{"compound": "SnTeO₄", "space_group": "Cmmm", "system": "at 10 GPa", "method": "PBE0@PBE", "theoretical minimum vertical band gap [eV]": 3.635}
{"compound": "PbBi2TiO6", "space_group": "Pmm2", "method": "DFT (PBEsol)", "theoretical minimum vertical band gap [eV]": 1.563}
{"compound": "CsMnI3", "space_group": "P63/mmc", "method": "DFT (r2SCAN)", "theoretical minimum vertical band gap [eV]": 2.834}
{"compound": "In₂AlN₃", "space_group": "Cm", "method": "HSE06@PBE", "theoretical minimum vertical band gap [eV]": 1.569}
{"compound": "Hf₃GeO₈", "space_group": "P4̄m2", "method": "r²SCAN+SOC", "theoretical minimum vertical band gap [eV]": 1.666}
{"compound": "MgTe (magnesium telluride)", "space_group": "F4̄3m", "system": "at 3 GPa", "experimental value": "MgTe (F-43m) at ambient pressure: band gap 3.5 eV (quoted in the Experimental column of Table 1)", "method": "PBE0@PBE", "theoretical minimum vertical band gap [eV]": 4.114}
{"compound": "SbO₂ (antimony tetroxide)", "space_group": "Pna2₁", "experimental value": "band gap 3.26 eV (powder, UV-vis absorption at room temperature)", "method": "DFT (PBEsol)", "theoretical minimum vertical band gap [eV]": 2.015}
{"compound": "TaNbO5", "space_group": "Pmn21", "system": "+1.5% biaxial strain in the (010) plane", "method": "DFT (r2SCAN)", "theoretical minimum vertical band gap [eV]": 3.052}
{"compound": "2D layered cesium antimony iodide", "system": "+2.4% biaxial strain in the (0001) plane", "method": "DFT (LDA)", "theoretical minimum vertical band gap [eV]": 1.496}
{"compound": "Cu₃AgBr₄", "space_group": "P4̄3m", "system": "+2% biaxial strain in the (001) plane", "method": "hybrid DFT (HSE06)", "theoretical minimum vertical band gap [eV]": 2.022}
{"compound": "SbAl₂PAs₂", "space_group": "Cm", "method": "HSE06@PBE", "theoretical minimum vertical band gap [eV]": 1.504}
{"compound": "cubic BaTiO3", "space_group": "Pm-3m", "system": "-2% biaxial strain in the (111) plane", "experimental value": "unstrained BaTiO3 (Pm-3m): band gap 3.41 eV (thermal gap from high-temperature equilibrium conductivity (above 600 C), conductivity minimum vs PO2)", "method": "GW (G₀W₀@PBE)", "theoretical minimum vertical band gap [eV]": 3.091}
{"compound": "Ti3SiO8", "space_group": "Cmmm", "system": "on the lattice of Sn3SiO8", "method": "PBE0", "theoretical minimum vertical band gap [eV]": 3.669}
{"compound": "InGa₃O₆", "space_group": "Cm", "system": "+1.2% biaxial strain in the (100) plane", "experimental value": "In0.5Ga1.5O3 (alloy, monoclinic beta-Ga2O3 type (dominant), C2/m): band gap 4.55 eV (film)", "method": "vdW-DF-C09", "theoretical minimum vertical band gap [eV]": 1.163}
{"compound": "Mo₂S₂SeTe", "space_group": "P3m1", "system": "-2% uniaxial strain along [0001]", "method": "PBE+D2", "remark": "doubtful: the gap is so narrow that the bands may be crossed or inverted", "theoretical minimum vertical band gap [eV]": 0.293}
{"compound": "HfZr₂O₆", "space_group": "Immm", "system": "at 1.5 GPa", "method": "DFT (PBEsol)", "theoretical minimum vertical band gap [eV]": 3.597}
{"compound": "Ga₄PAs₃", "space_group": "Amm2", "experimental value": "Ga4PAs3 (alloy, F-43m): band gap 1.72 eV (film, photoluminescence)", "method": "hybrid DFT (HSE06)", "theoretical minimum vertical band gap [eV]": 1.481}
{"compound": "CaGa₄O₇", "space_group": "C2/c", "system": "-1% biaxial strain in the (001) plane", "method": "HSE06@PBE", "theoretical minimum vertical band gap [eV]": 4.252}
{"compound": "KYHf2Se6", "space_group": "Amm2", "method": "DFT (PBEsol)", "theoretical minimum vertical band gap [eV]": 0.877}
{"compound": "MoSSe", "space_group": "P3m1", "method": "HSE06@PBE", "theoretical minimum vertical band gap [eV]": 1.643}
{"compound": "Zr3N4", "space_group": "I-43d", "experimental value": "Zr3N4 (cubic (c-Zr3N4), I-43d): band gap 1.6 eV", "method": "DFT (PBEsol)", "theoretical minimum vertical band gap [eV]": 1.612}
{"compound": "HfSiO₄ (hafnium silicate)", "space_group": "F4̄3m", "method": "HSEsol", "theoretical minimum vertical band gap [eV]": 6.411}
{"compound": "cubic lead titanate", "space_group": "Pm3̄m", "method": "GW (G₀W₀@PBE)", "theoretical minimum vertical band gap [eV]": 3.065}
{"compound": "GaAlN₂", "space_group": "P3m1", "method": "PBE+D3(BJ)", "theoretical minimum vertical band gap [eV]": 2.914}